First-principles data

At the PET-OMAD-S (machine-learned potential) level, the (11-20) surface of Al2NP (P3m1) (5.2 Å film) shows a surface energy of 0.8 J/m^2.

At the GGA-PBEsol level, the point defect H_i^{×} in rutile CrO2 (P42/mnm) (24-atom supercell) shows an electronic DOS in a window of about ±0.4 eV centered on the Fermi energy of 0.313 states/eV per atom, an electron spin polarization in an energy window around E_F of 96.40 %, a net magnetic moment of the simulation cell (spin only) of 17 Bohr magnetons and a maximum atom-resolved spin moment of 2.193 Bohr magnetons.

At the HSE06@PBE level, a free-standing 2D crystal of Bi2Te3 (R-3m) (2-layer slab) shows a computed band-gap energy of 0.8 eV. In the lab, Bi2Te3 (rhombohedral tetradymite, R-3m) shows a band gap of 0.14 eV (film, 10 layers, 300 K, ARPES).

At the GGA-PBE level, the point defect H_i^{×} in In2GaN3 (P3m1) (relative to the pure elements, supercell of 36 atoms) (remark: doubtful: it includes the strain energy of another functional's geometry) shows a defect formation energy of 1.3 eV.

At the GGA-PBE level, S substituting for O (site 4 of 6) in CdZn5O6 (P3m1) (1 in 24) shows a substitutional energy of 1.9 eV.

At the SevenNet-0 (machine-learned potential) level, the point defect Vac_Ge^{×} (next to 1 Ge and 3 Si) in ordered Ge0.4Si0.6 (P-1) (germanium-rich, 30 atoms/cell) shows a defect formation energy of 2.3 eV.

At the r²SCAN level, Pb substituting for K in KTaO3 (Pm-3m) (25% Pb) shows an a-axis length of 4.012 Å, a doped-site bond distance d_avg, averaged over the 12 nearest neighbours of 2.812 Å and a volumetric strain based on volume per atom of 1.181 %.

According to GGA-PBEsol, the point defect Vac_Sb^{×} (site 3 of 3) in Ga3AlAsSb3 (R3m) (biaxially strained by -1.5% in the (0001) plane (ordered-cell indices), supercell of 32 atoms) has a mean outward NN displacement Δr around the defect of -0.425 Å and a displacement d_max of the most displaced host atom of 0.610 Å.